Calculated properties

We ran PET-MAD-S 1.6 (machine-learned potential) on Sr<sub>2</sub>Mg<sub>2</sub>ZnAg<sub>3</sub>Si<sub>4</sub> (Cm, monoclinic) and found that its bulk modulus is 60 GPa.

When MoNi<sub>5</sub> (Cmmm, orthorhombic) (external pressure of 8 GPa) is calculated with DFT-r2SCAN, the lowest optical phonon at the zone centre (negative if imaginary) is 177.8 cm⁻¹.

When MgTiAuZn (F-43m, cubic) (with the lattice vectors of MgZrAuZn) is calculated with PET-OMat-S (machine-learned potential), the lowest optical phonon at the zone centre (negative if imaginary) is 74.93 cm⁻¹.

When S (C222<sub>1</sub>, orthorhombic) (+1.5% biaxial strain in (001), no Poisson relaxation) is calculated with HSE06+D3, the mean distance to the nearest neighbour is 2.007 Å, the shortest distance from S to its first shell of neighbours is 2.007 Å and the longest distance from S to its first shell of neighbours is 2.007 Å.

We ran DFT-HSE06 on cubic antiperovskite Ba<sub>3</sub>SnO (remark: doubtful: it includes the strain energy of another functional's geometry) and found that its formation energy is -1.52 eV/atom.

We ran DFT-r2SCAN on Sr2MnO2Cl2 (I4/mmm) and found that its volume is 18.6 Å³/atom.

When Mg<sub>2</sub>ZnO<sub>3</sub> (P3m1, trigonal) (external pressure of 12 GPa) is calculated with vdW-DF2, the volume is 10.9 Å³/atom.

We ran DFT-HSE06 on cubic antiperovskite AgMn3N (remark: not the ground state) and found that its density of states within about 0.2 eV of the Fermi level is 0.139 states/eV per atom, its spin polarisation near the Fermi level is -36.23 % and its largest spin moment on one atom is 3.707 μB. When it is measured, the ordered moment is 3.1 μB (powder, for Mn, 4.2 K, neutron diffraction).